Computed values

According to r²SCAN, N-site P (next to 1 Ti and 5 Zr) in Zr₃TiN₄ (P4/mmm) (1 out of 16) has a D(E) averaged from about 0.4 eV below to about 0.4 eV above EF of 0.387 states/eV per atom.
According to mBJ, Sn substituting for As in cubic BAs (F-43m) (1 in 27) (remark: doubtful: the moment doesn't fit the electron count, so bands are partly filled on this k-mesh) has a total spin moment ms of the cell of 0.738 μB and a largest atomic spin magnetic moment of 0.130 μB.
At the LDA+U level, a nanosheet of CdCl2-type CoCl₂ (3-layer-thick film) shows an ionization energy of 7.01 eV.
At the HSE06@PBE level, the (110) surface plane of LiZnN (F-43m) (6.9 Å thick film) shows an ionization energy of 3.82 eV.
At the GW (G₀W₀@PBE) level, rock-salt SrO (Fm-3m) shows a calculated band gap of 4.80 eV. In experiments on it, the band gap is 5.8 eV.
According to PBEsol, Sn-site Sb in SnSi₂Ge₃ (P3m1) (1 out of 4) has a D(E) averaged from about 0.4 eV below to about 0.4 eV above EF of 0.164 states/eV per atom.
According to PBEsol, a neutral vacancy on the N sublattice (site 1 of 3) in Hf₂Zr₂CN₃ (Imm2) (32-atom cell, chemical potentials of the pure elements) has a ΔEf of 3.88 eV.
According to PBE, YSc₃AlN₅ (Imm2) (remark: doubtful: the cell and its end members may not have kept one structure) has a mixing energy relative to YSc₄N₅ and YAl₄N₅ in the Immm structure of 36.08 meV/atom.
At the PBE level, neutral Mg on the Sc site in NaMg₄Sc (F-43m) (24 atoms per supercell) shows a D(E) averaged from about 0.4 eV below to about 0.4 eV above EF of 0.701 states/eV per atom.
At the PBEsol level, InAlO₃ (Cm) shows an E_form of -2.30 eV per atom.
At the PBEsol level, the (11-20) surface plane of Al₂PAs (R3m) (3.9 Å thick film) shows a mean distance to the closest neighbouring atom of 2.332 Å, a film thickness t from the outermost nuclear positions of 2.563 Å and a minimum atomic pair distance r_min of 2.298 Å.
According to SevenNet-l3i5 (machine-learned potential), CaZrO₃ (Imma) has a bulk elastic modulus of 153 GPa. Experimentally, CaZrO3 (Pnma) has a bulk modulus of 154 GPa (high-pressure diffraction).
According to PBE0, Mo2S3Se (P3m1) has a calculated widest band gap in the vicinity of the Fermi level of 2.077 eV and a calculated energy of the lowest unoccupied state relative to the highest occupied state of 2.077 eV. When Mo2S3Se (alloy, P63/mmc) is measured, the optical gap is 1.79 eV (1 layer, photoluminescence).
At the r²SCAN level, the (11-20) surface plane of Li₂Pt (P6/mmm) (6.3 Å thick film) shows a D(E) averaged from about 0.2 eV below to about 0.2 eV above EF of 0.246 states/eV per atom.
At the r²SCAN level, the (10-10) surface plane of hcp Pd (14.1 Å thick film) shows a D(E) averaged from about 0.4 eV below to about 0.4 eV above EF of 1.486 states/eV per atom.
At the PBE level, a neutral vacancy on the Li sublattice in LiInSnO₄ (Pmc2₁) (28 atoms per supercell) shows a total spin moment ms of the cell of 1 μB and a largest atomic spin magnetic moment of 0.466 μB.